| crystal | symmetry | case | method | remark | calculated band gap [eV] | expt. |
|---|---|---|---|---|---|---|
| Sc$_3$AlO$_6$ | R3, rhombohedral | - | DFT (PBEsol) | - | 4.39 | - |
| In3AlN4 | Cm | - | DFT (PBEsol) | - | 0.39 | - |
| YScAlN3 | I4mm | - | PBEsol0 | - | 2.14 | - |
| CdZnS$_2$ | R3m, rhombohedral | - | GLLB-SC | - | 2.49 | - |
| ScSbSTe$_2$ | - | two-dimensional (2D) nanosheet | HSEsol | - | 1.55 | - |
| InOBr | Pmmn, orthorhombic | uniaxially strained by +4.5% along [010] | GW (G0W0 from PBE) | - | 3.39 | - |
| WMo$_2$S$_6$ | Cm, monoclinic | - | GFN1-xTB (tight binding) | doubtful: it relaxed to a cell whose proportions differ from the given one's by over 8% | 1.29 | - |
| ScSb$_3$Se$_3$Te$_3$ | - | two-dimensional (2D) nanosheet | r2SCAN meta-GGA | - | 0.85 | - |
| ScAlN$_2$ | P$\bar{6}$m2, hexagonal | shear strain of +3% between the [1$\bar{1}$00] and [0001] directions | GW (G0W0 from PBE) | - | 2.70 | - |
| TaPtAl2 | Pmc21 | - | DFT (PBEsol) | - | 0.00 | - |
| Ga4Te2SeS | - | sheet | DFT (PBEsol) | - | 1.48 | - |
| ZrO$_2$ | P4$_2$/nmc, tetragonal | - | GW (G0W0 from PBEsol) | - | 5.64 | band gap 5.8 eV (tetragonal) |
| Cd$_2$HgZnS$_4$ | P3m1, trigonal | lattice fixed to that of Cd$_2$HgZnSe$_4$ | r2SCAN+rVV10 | - | 0.68 | - |
| A-type Y2O3 | P-3m1 | - | rSCAN | - | 4.70 | Y2O3 (bixbyite, Ia-3): band gap 5.5 eV |
| GeSb$_2$Te$_4$ | - | two-dimensional (2D) nanosheet | PBE+SOC | - | 0.00 | - |
| WMo$_3$S$_8$ | Pmm2, orthorhombic | - | HSE06@PBE | - | 1.38 | - |
| Co$_2$Ag$_2$Al$_3$ | Cm, monoclinic | uniaxially strained by +2% along [001] | BLYP | - | 0.00 | - |
| TiFeO3 | R3c | +2.25% biaxial strain in the (0001) plane | rSCAN | - | 0.18 | - |
| zinc-blende BP | - | -1.2% (110) biaxial strain | PBE0 | - | 2.46 | unstrained BP (F-43m): band gap 2.0 eV (298 K) |
| KGaF4 | I-4m2 | - | GW (G0W0 from PBE) | - | 9.43 | - |
| monoclinic HfO$_2$ | - | under 3 GPa pressure | HSE06@PBE | - | 5.97 | HfO2 (monoclinic, P21/c) at ambient pressure: band gap 6.0 eV (approximate) |
| 2H-SiC | P6$_3$mc, hexagonal | +2% (0001) biaxial strain | r2SCAN meta-GGA | - | 2.81 | unstrained SiC (2H, P63mc): band gap 3.35 eV (indirect) |
| BaBrI | P3m1, trigonal | - | rev-vdW-DF2 | - | 3.71 | BaBrI (Pnma): optical gap 5.3 eV (78 K) |
| rhombohedral ScCuO$_2$ | - | shear strain of +1.5% between the [11$\bar{2}$0] and [1$\bar{1}$00] directions | PBE+U | - | 2.56 | unstrained ScCuO2 (3-layer polytype, R-3m): optical gap 3.88 eV (powder, UV-vis absorption spectra) |
| Cu2S | P43212 | - | LDA+SOC | - | 0.51 | Cu2S (phase not stated): band gap 1.21 eV |
| GaAlO$_3$ | R32, rhombohedral | - | DFT (PBE) | - | 3.74 | GaAlO3 (alloy, R-3c): band gap 6.45 eV (film, XPS energy-loss onset) |
| CaRuO$_2$Se | P4/mmm, tetragonal | under 5 GPa pressure | DFT (PBE) | - | 0.00 | - |
| RbLi6BiO6 | R-3m | on the lattice of KLi6BiO6 | revPBE+D3(BJ) | - | 1.69 | - |
| Rb2LiFeF6 | P-3m1 | - | DFT (PBE) | doubtful | 1.62 | - |
| W2Se3S | Cm | +1.6% biaxial strain in the (001) plane | optB88-vdW | - | 0.83 | - |
| GeSiO4 | C2 | +1.6% biaxial strain in the (001) plane | HSE06@PBE | - | 6.43 | - |
| SnGe9Si2 | P3m1 | +2.4% biaxial strain in the (0001) plane | DFT (PBEsol) | - | 0.00 | - |